Simulation summary

greenockite (CdS), +2% biaxial strain in the (10-10) plane; DFT-PBEsol; mean atomic volume: 25.2 A^3/atom [expt.: unstrained CdS (P63mc): volume 25.12 Å³/atom (diffraction)]
Ag2CdSnSe3Te (space group Cm); DFT-r2SCAN; mean atomic volume: 29.4 A^3/atom
MgSn2Br6 (space group C2/m); DFT (LDA) (remark: doubtful: it includes the strain energy of another functional's geometry); ΔEf: -1.29 eV per atom
BaSrAg2P2 (space group P-3m1); MACE-MPA-0 (machine-learned potential); minimum optical phonon frequency ω_min at the Γ point (imaginary modes negative): 71.25 1/cm
NiSnPd3Al (space group P-6m2); HSE12s; calculated E_gap: 0.00 eV
BaMn2Al2 (space group I4/mmm); DFT-PBEsol; density of states N(E) averaged over approximately EF ± 0.2 eV: 1.317 states/eV per atom; maximum site-projected spin moment: 3.358 μB
RhNiCu3Al5 (space group P4mm), +1% biaxial strain in the (100) plane; DFT-PBEsol; mean atomic volume: 12.8 A^3/atom
NbRu3 (space group I4/mmm), on the lattice of NbAl3; DFT-r2SCAN; density of states N(E) averaged over approximately EF ± 0.2 eV: 1.216 states/eV per atom; avg. Fermi velocity vF: 3.881 10⁵ m/s
Pb5Sn2Te7 (space group Immm), Immm order with 29% unlike pairs; OFR2 (remark: doubtful: it includes the strain energy of another functional's geometry); energy relative to the Immm ordering with 48% unlike pairs: -0.293 meV atom⁻¹
trigonal Se (space group P3121); DFT (LDA); energy relative to the P3221 phase: 0.00 meV atom⁻¹
Ba2Mn3Sb2O2 (space group I4/mmm); DFT-PBEsol; a: 4.051 angstrom; lattice parameter c: 21.25 angstrom; density: 6.809 g/cm3; ⟨dNN⟩: 2.422 angstrom [expt.: a = 4.367 Å]
NbZnGa (space group P6_3/mmc); PET-OMat-S (machine-learned potential); shear modulus (VRH average): 62.23 GPa; E_Hill: 161.4 GPa; single-crystal elastic constant C11: 193.6 GPa; single-crystal elastic constant C12: 96.65 GPa; single-crystal elastic constant C13: 104.0 GPa; single-crystal elastic constant C33: 195.8 GPa
C10H8I2N2Pt (space group C2/c), at 2 GPa; HSE06+D3(BJ) (remark: doubtful); me*: 2.36 mₑ
Ni7Pt2 (space group P-31m); MACE-MPA-0 (machine-learned potential); minimum optical phonon frequency ω_min at the Γ point (imaginary modes negative): 83.36 1/cm
Ti3Pt (space group Pm-3m); RPA@PBEsol (remark: doubtful: it includes the strain energy of another functional's geometry); ΔEf: -0.49 eV per atom
CrMo3C2N2 (space group P-6m2); DFT-r2SCAN (remark: doubtful: two programs disagree under PBEsol); extinction coefficient at 589 nm: 3.699; extinction coefficient at 193 nm: 2.315
CsFe2Bi2 (space group I4/mmm); DFT-PBEsol; density: 8.720 g/cm3; ⟨dNN⟩: 2.807 angstrom; a: 3.568 angstrom; lattice parameter c: 19.82 angstrom; average distance from the Bi site to its 4 nearest neighbors: 2.709 angstrom
Li2TeF6 (space group P-31m), P-31m order with 33% unlike pairs; DFT-PBEsol (remark: doubtful); harmonic mean of the directional hole effective masses: 2.877 mₑ
NaLaNiCuAs2 (space group P-6m2), -1.6% biaxial strain in the (0001) plane; DFT-r2SCAN; a: 4.030 angstrom; lattice parameter c: 17.01 angstrom; density: 6.024 g/cm3; ⟨dNN⟩: 2.575 angstrom; d_min(La–first shell): 3.036 angstrom; maximum first-shell La–neighbour separation r_max: 3.261 angstrom
CaGa2SSe3 (space group P1); PET-OMat-S+D3(BJ) (machine-learned potential); minimum optical phonon frequency ω_min at the Γ point (imaginary modes negative): 76.23 1/cm
ZrCrSi4C6 (space group Pmm2); mTASK; magnetic moment per atom: 0.16 Bohr magnetons per atom
MgHgSi2As4 (space group Ama2); DFT-r2SCAN (remark: doubtful: it includes the strain energy of another functional's geometry); ΔEf: -0.15 eV per atom
W2AlPt (space group Pmmm); DFT-PBEsol (remark: without LO-TO splitting); highest-frequency Γ mode without LO–TO splitting: 349 1/cm
1T-SnSe2, -0.75% biaxial strain in the (10-10) plane; N12-SX; calculated E_gap: 1.35 eV [expt.: unstrained SnSe2 (CdI2 type, P-3m1): band gap 1.03 eV (single crystal, 77 K, indirect, forbidden transitions, phonon energy ignored, optical absorption edge)]
awaruite (Ni3Fe), +4.5% biaxial strain in the (111) plane, other dimensions held; DFT-r2SCAN; ⟨dNN⟩: 2.522 angstrom; d_min(Ni–first shell): 2.522 angstrom; maximum first-shell Ni–neighbour separation r_max: 2.596 angstrom
CuAuAgSn2 (space group P3m1); DFT (LDA); mean atomic volume: 19.3 A^3/atom
Ba2CuAgSb2 (space group P-6m2), -1% uniaxial strain along [11-20]; DFT-PBEsol; mean atomic volume: 29.3 A^3/atom
Sc5PdGe4 (space group P4/mmm); v2-sregTM (remark: doubtful: the average over energy may be far from the value at the Fermi level itself, and can even change the other way); density of states N(E) averaged over approximately EF ± 0.2 eV: 0.767 states/eV per atom
CrN (space group P63/mmc), -3% uniaxial strain along [1-100], other dimensions held; DFT-PBEsol; density of states N(E) averaged over approximately EF ± 0.2 eV: 0.631 states/eV per atom; energy difference ΔE with respect to the unstrained lattice: 15.80 meV atom⁻¹; longitudinal stress in uniaxial tension (+) or compression (−): -22.28 GPa
VGeO4 (space group I-4); DFT-PBEsol; ΔEf: -1.91 eV per atom
AuAg4In (space group Cmmm); DFT-PBEsol; minimum optical phonon frequency ω_min at the Γ point (imaginary modes negative): 67.36 1/cm
Ta2NbSbO10 (space group Pm), +1.5% biaxial strain in the (010) plane; DFT-PBEsol; energy difference ΔE with respect to the unstrained lattice: 3.078 meV atom⁻¹; direction-averaged in-plane stress σip (positive for tension): 2.331 GPa